Ti2AuC (space group P63/mmc)
functional: GGA-PBEsol
bulk modulus B: 177 GPa

(13-41) Fe₃Al₁₃ surface (space group R3c), nonmagnetic calculation
functional: r²SCAN
surface energy per unit area: 1.53 J/m²

(110) Ba₂CdN₂ surface (space group I4/mmm)
functional: r²SCAN
VBM depth below vacuum: 2.72 eV

Sr₂TeBr₂ (space group P-3m1)
functional: HSE
calculated Eg^dir: 4.09 eV

MnFe₁₄Ga (space group Cmmm)
functional: r²SCAN
calculated density: 7.87 g/cc
energy relative to competing phases: 37 meV per atom
E_coh per atom: 4.46 eV/atom
electronic DOS g(EF): 0.71 per eV per atom

TiRh₃Ga₂ (space group P4/nmm)
functional: r2SCAN-L
calculated density: 9.71 g/cc
electronic DOS g(EF): 0.38 per eV per atom

InGa3As4 (space group P-43m)
functional: r2SCAN+rVV10
calculated density: 5.43 g/cc
energy relative to competing phases: 20 meV per atom
E_coh per atom: 3.40 eV/atom

Na₁₂V₄O₁₅(O₂) (space group P1)
functional: r²SCAN
calculated density: 2.61 g/cc
energy relative to competing phases: 30 meV per atom
E_coh per atom: 4.66 eV/atom

Co2Pt7 (space group P-31m)
functional: r²SCAN
shear modulus: 94 GPa
E: 251 GPa

L12 LaPb₃ (space group Pm-3m)
functional: r²SCAN
calculated density: 10.43 g/cc
energy relative to competing phases: -18 meV per atom
E_coh per atom: 3.65 eV/atom
electronic DOS g(EF): 0.74 per eV per atom

ordered Hf₀.₇₅Zr₀.₂₅Ni (space group Imm2)
functional: r2SCAN, from the Fermi surface
mean intraband plasma frequency: 3.61 eV

MoGa₃Al (space group R-3m)
functional: r2SCAN+rVV10
calculated density: 5.58 g/cc
energy relative to competing phases: 70 meV per atom
E_coh per atom: 3.90 eV/atom

U3Si (space group I4/mcm)
functional: r²SCAN
largest atom-resolved magnetic moment: 0.55 Bohr magnetons
Js: 0.24 T
absolute DOS spin polarization at EF: 32 %
energy of the lowest non-ferromagnetic order relative to the ferromagnetic state: 6 meV per magnetic atom

RbAl₆Si₂F₂₇ (space group P6₃/mmc)
functional: r²SCAN
shear modulus: 27 GPa
E: 62 GPa

rock-salt lead selenide
functional: HSE
average volume per atom: 29.4 Å3/atom
measured: volume 28.45 Å³/atom (120 K, diffraction)

Na₂(BH₄)Cl (space group P-3m1)
functional: r2SCAN+rVV10
average volume per atom: 12.0 Å3/atom